Simulation summary

At the DFT (PBEsol) level, Zr2RuSi2 (Immm) shows a volume of 16.4 Å³/atom.
According to Stillinger-Weber (force field), HgZn2Te3 (Imm2) has a volume of 30.1 Å³/atom.
According to DFT (PBEsol), MnRh (Pmma) (remark: not the ground state; doubtful) has a volume of 11.9 Å³/atom. In experiments on MnRh (Pm-3m), the volume is 14.10 Å³/atom (diffraction).
According to optPBE-vdW, BeCdSeTe (Pmm2) (+1% biaxial strain in the (100) plane) has a volume of 26.6 Å³/atom.
According to SevenNet-0 (machine-learned potential), SrGeF6 (Fm-3m) has a volume of 19.1 Å³/atom.
At the MACE-MPA-0 (machine-learned potential) level, YbHgSn (P63mc) (-2% biaxial strain in the (0001) plane) shows a volume of 25.2 Å³/atom.
At the DFT (PBEsol) level, Al4PAs3 (Pmm2) shows a volume of 22.3 Å³/atom.
At the HSE06+D3(BJ) level, V2TiMoS8 (Pmm2) shows a volume of 16.7 Å³/atom.
At the r2SCAN meta-GGA level, SrNbNO2 (Ima2) shows a volume of 13.4 Å³/atom.
At the LDA+U level, NiPtGeO6 (Cm) shows a volume of 10.4 Å³/atom.
According to DFT (PBEsol), NaAlGe (F-43m) has a volume of 20.9 Å³/atom. Measurements on NaAlGe (P4/nmm) find a volume of 21.46 Å³/atom (diffraction).
At the r2SCAN meta-GGA level, TaMo6 (R-3m) (-2% biaxial strain in the (0001) plane) shows a volume of 15.6 Å³/atom.
According to DFT (PBEsol), KGeH3 (P21/m) has a volume of 16.0 Å³/atom.
At the vdW-DF3-opt1 level, LiIrS2 (R-3m) shows a volume of 15.8 Å³/atom.
At the r2SCAN+SOC level, Ti2Cu (Fmmm) shows a volume of 15.2 Å³/atom.
According to PET-OMat-S (machine-learned potential), TiGaSi (Cmcm) (at 3 GPa) has a volume of 14.8 Å³/atom.
According to Tersoff (force field), SiC (Pnnm) (at 3 GPa) has a volume of 10.3 Å³/atom. Experiment gives SiC (R3m) at ambient pressure a volume of 10.36 Å³/atom (diffraction).
At the MACE-MPA-0 (machine-learned potential) level, ScCdAu4 (F-43m) shows a volume of 19.7 Å³/atom.
At the r2SCAN+rVV10 level, LiTi2IO6 (R3) shows a volume of 11.1 Å³/atom.
At the optB88-vdW level, CsSiS3 (P-1) shows a volume of 28.2 Å³/atom.
At the r2SCAN+D3(BJ)-ATM level, LiLa2AuO2Se2 (P-4m2) (+2.4% biaxial strain in the (001) plane) shows a volume of 19.5 Å³/atom.
At the HSE06 hybrid DFT level, BaCoSiO6 (P312) (remark: not the ground state) shows a volume of 12.8 Å³/atom.
According to DFT (PBEsol), Y3Zn2CdIn6 (C2/m) has a volume of 22.2 Å³/atom.
At the DFT-LDA level, ZnS (P3m1) (-1.5% biaxial strain in the (10-10) plane) shows a volume of 18.4 Å³/atom. In experiments on unstrained ZnS (10-layer polytype, P63mc), the volume is 19.76 Å³/atom (diffraction).
At the PET-OMAD-S (machine-learned potential) level, CdO (I4/m) (+2.4% uniaxial strain along [100]) shows a volume of 19.2 Å³/atom. When unstrained CdO (Fm-3m) is measured, the volume is 12.94 Å³/atom (diffraction).
According to DFT-LDA, CuScSn (P63mc) has a volume of 17.9 Å³/atom.
At the DFT-LDA level, ZrPtGa (P63/mmc) shows a volume of 16.4 Å³/atom.
According to rSCAN, NaAlAsH (P63mc) (at 3 GPa) has a volume of 17.3 Å³/atom.
According to DFT (PBEsol), AlB3P2As2 (P3m1) (+2% biaxial strain in the (0001) plane) has a volume of 14.8 Å³/atom.
At the SCAN+rVV10 level, CaAl2Ge2O8 (P-3) shows a volume of 13.6 Å³/atom.
According to r2SCAN+rVV10, Co3MoN4 (Pmn21) has a volume of 9.8 Å³/atom.
At the HSE06 hybrid DFT level, AgSnP (R3m) shows a volume of 27.3 Å³/atom.